How well do first-principles methods describe CsBi2 (Fd-3m)?

Band gap. Calculations give 0.00 eV with DFT (LDA), 0.00 eV with r²SCAN+D4, 0.00 eV with PBEsol+D3(BJ), 0.00 eV with PBE+SOC, 0.00 eV with DFT-PBEsol, 0.00 eV with SCAN, 0.00 eV with r²SCAN+D3(BJ), 0.00 eV with DFT-r2SCAN, 0.00 eV with optB88-vdW, 0.00 eV with revPBE and 0.00 eV with PBE+D3. In the lab it is 0 eV (a metal, no gap).

Lattice constant a. Calculations give 9.621 Å with DFT-PBEsol. In the lab it is 9.746 Å (C15) and 9.76 Å (C15 Cu2Mg type).

Debye temperature. Calculations give 121.1 K with MACE-MPA-0 (machine-learned potential) and 129.2 K with PET-OMAD-S (machine-learned potential). Measurements give 123 K (single crystal, calorimetric, low-temperature specific heat).